In the lab, unstrained AlAs (zinc blende, F-43m) shows a highest zone-centre phonon of 363 cm⁻¹ (Raman). PBEsol gives wurtzite AlAs (No. 186) (+2.4% biaxial strain in the (10-10) plane) (remark: without LO-TO splitting) a highest zone-center phonon frequency of 346 cm⁻¹.
LDA predicts that LiYCu4 (F-43m) (-1.5% uniaxial strain along [110]) has a density of states within about 0.2 eV of the Fermi level of 0.569 states/eV per atom, an energy relative to the unstrained cell of 1.009 meV/atom and a uniaxial stress, positive in tension of -1.763 GPa.